Compound, Symmetry, Case, measured, Functional, Remark, Atomic volume [Å3/atom]
TaVMoCu, "F-43m, cubic", -, -, LDA, -, 14.1
Rb2NaIrCl6, I4/m, -, -, PET-MAD-S 1.6 (machine-learned potential), -, 26.0
ordered Ga2Te1.5Se1.5, "P1, triclinic", -, -, OFR2, -, 27.9
Cu2CdSnTeS3, Cm, -, -, PET-OMat-S (machine-learned potential), -, 23.8
Co4S3OCl4, "P3m1, trigonal", -, -, r²SCAN+rVV10, -, 16.5
YPd2B2C, "I4/mmm, tetragonal", -, -, GGA-PBEsol, -, 12.4
Fe3Ge, "Fm-3m, cubic", -1.2% [111] uniaxial strain, unstrained Fe3Ge (P63/mmc): volume 12.21 Å³/atom (diffraction), HSE, -, 12.9
Mg2ZrRh4In, "P4/mmm, tetragonal", -, -, r²SCAN, -, 15.8
BaSrS2O8, "R-3, rhombohedral", external pressure of 10 GPa, -, PBEsol0+SOC, -, 12.3
ordered PbS0.5Se0.5, "I41/amd, tetragonal", external pressure of 2 GPa, -, HSE, -, 27.0
BaO, "F-43m, cubic", -, -, AFQMC, -, 25.9
GaBAs2, R3m, -, -, r²SCAN+D3(BJ), -, 17.9
MgCdZnO3, "P3m1, trigonal", -, -, PET-MAD-S 1.6 (machine-learned potential), -, 13.2
N, "Immm, orthorhombic", external pressure of 4.5 GPa, -, LDA, -, 12.6
Y3RhZn2, "P4/mmm, tetragonal", -, -, MACE-MPA-0 (machine-learned potential), -, 22.0
A15 V3Au, "Pm-3n, cubic", -, V3Au (Pm-3m): volume 15.57 Å³/atom (diffraction), r²SCAN, -, 14.2
MgZn2SSe2, "Cmc21, orthorhombic", -, -, HSE, -, 23.1
ordered Mo0.5W0.5Se3, "C2/m, monoclinic", -, -, Hartree-Fock, doubtful: the cell isn't fully relaxed, 25.0
Ga3AsSb2, "P3m1, trigonal", external pressure of 8 GPa, -, LDA, -, 23.4
Sr2CdP2, "P3m1, trigonal", -, -, r²SCAN, -, 29.0
CsKBe2Br6, "Cm, monoclinic", -1.5% biaxial strain parallel to (100), -, PBEsol+D3(BJ), -, 27.4
Ag2HgGeTe4, "I-42m, tetragonal", -, -, GGA-PBEsol, -, 31.3
ScPt2Zn3, "P6/mmm, hexagonal", +1% biaxial strain parallel to (0001), -, HISS, -, 16.4
Rb2LiIrBr6, "P-3m1, trigonal", -, -, rev-vdW-DF2, -, 29.8